Calculated properties

H$_2$SSc$_2$Se in P$\bar{3}$m1 by HISS+SOC => calculated smallest direct gap 2.115 eV
As$_2$BaSr$_2$ in P$\bar{3}$m1 by DFT-r2SCAN (remark: doubtful: two programs disagree under PBEsol) => calculated smallest direct gap 1.788 eV
Se$_2$SnTe$_2$Zn$_2$ in P2, at 6 GPa by mBJ => calculated smallest direct gap 0.205 eV
ordered Sr$_{0.5}$Ca$_{0.5}$O$_2$ in P2/c by HSEsol => calculated smallest direct gap 5.277 eV
rock-salt GaN in Fm$\bar{3}$m, +3% biaxial strain in the (110) plane by DFT-HSE06 => calculated smallest direct gap 3.319 eV, energy relative to the unstrained structure 28.85 meV per atom, avg. in-plane stress (+ = tension) 15.76 GPa; vs lab value: unstrained GaN (2H, P63mc): band gap 3.39 eV (direct)
ordered Hg$_{0.5}$Zn$_{0.5}$S in P3m1 by DFT-HSE06 => calculated smallest direct gap 1.533 eV
LaLi$_3$Sb$_2$ in P$\bar{3}$m1 by DFT-HSE06 => calculated smallest direct gap 1.109 eV
ordered Sn$_{0.5}$Ge$_{0.5}$S$_{0.75}$Se$_{0.25}$ in Cm, +2% biaxial strain in the (001) plane, other dimensions held by BLYP => calculated smallest direct gap 0.363 eV
S$_2$Zr in R$\bar{3}$m, -3% biaxial strain in the (0001) plane by r2SCAN+D3(BJ) => calculated smallest direct gap 1.920 eV
Mg$_2$O$_6$SrW in C2/m by rev-vdW-DF2 => calculated smallest direct gap 3.141 eV
AlBa$_2$NbO$_6$ in Pmmm, on the lattice of Pb2AlNbO6 by OFR2 => calculated smallest direct gap 0.846 eV
O$_2$SeY$_2$ in P$\bar{3}$m1, +1.2% biaxial strain in the (0001) plane by DFT-HSE06 => calculated smallest direct gap 3.486 eV
CuKMgS$_2$ in P2/c, at 4.5 GPa by HISS => calculated smallest direct gap 3.687 eV
alpha-CaF$_2$, +3.38% shear strain between [001] and [110] by SCAN => calculated smallest direct gap 8.163 eV; vs lab value: unstrained CaF2 (fluorite, Fm-3m): smallest direct gap 11.7 eV (single crystal, Γ15-Γ1 interband transition, above exciton peak, reflection spectra)
ordered Al$_{0.4}$In$_{0.2}$Ga$_{0.4}$As in Cm, +1.2% biaxial strain in the (010) plane by DD-PBE0 => calculated smallest direct gap 1.010 eV
Ba$_2$O$_6$ScTa in I4/mmm, on the lattice of Ba2YTaO6 by r2SCAN-L => calculated smallest direct gap 3.125 eV; vs lab value: unstrained Ba2O6ScTa (Fm-3m): band gap 4.66 eV (powder, diffuse reflectance)
CdSe in P4$_2$/mnm by MVS => calculated smallest direct gap 2.071 eV; vs lab value: CdSe (P63mc): band gap 1.73 eV (bulk)
Ca$_3$PbS$_4$ in P4/mmm by DFT (LDA) => calculated smallest direct gap 1.087 eV
As$_3$Ga$_6$P$_2$Sb in P3m1 by HISS => calculated smallest direct gap 0.621 eV
BeSe$_5$Zn$_4$ in I$\bar{4}$ by DFT-HSE06 => calculated smallest direct gap 2.887 eV
Ba$_4$Bi$_4$InTl$_3$ in Cm by DFT-HSE06 => calculated smallest direct gap 1.158 eV, hole conductivity effective mass (directional harmonic mean) 0.364 m_e
I$_6$In$_2$Pb in R3 by DFT-r2SCAN => calculated smallest direct gap 1.412 eV
Cu$_3$LiTe$_4$Ti in P$\bar{4}$3m by rev-vdW-DF2 => calculated smallest direct gap 1.345 eV
KLi2As in R-3m by r2SCAN0 => calculated smallest direct gap 1.969 eV
ordered Cd$_{0.8}$Hg$_{0.2}$Te in R3m by DFT-HSE06 => calculated smallest direct gap 1.010 eV; vs lab value: Cd0.8Hg0.2Te (alloy, F-43m): band gap 1.05 eV (300 K, optical transmission)
TlAsF6 in R-3, +3% biaxial strain in the (11-20) plane by DFT-HSE06 => calculated smallest direct gap 6.454 eV
Cd2SSe in R3m, +3% biaxial strain in the (0001) plane by DFT-HSE06 => calculated smallest direct gap 1.575 eV
Li2Ta2SeS3 in P3m1, -1.5% uniaxial strain along [1-100] by TASK => calculated smallest direct gap 1.625 eV
KMgNaTe$_2$ in I$\bar{4}$m2 by evGW0@r2SCAN => calculated smallest direct gap 3.374 eV
ISeY in Pmmn by HSE06+D3 => calculated smallest direct gap 3.178 eV
ClFSn in P4/nmm by GW (G0W0@HSE06) => calculated smallest direct gap 4.751 eV
CN in Pnnm, +0.5% uniaxial strain along [010] by DFT-HSE06 => calculated smallest direct gap 6.121 eV, energy relative to the unstrained structure 0.239 meV per atom, uniaxial stress (tension positive) 2.518 GPa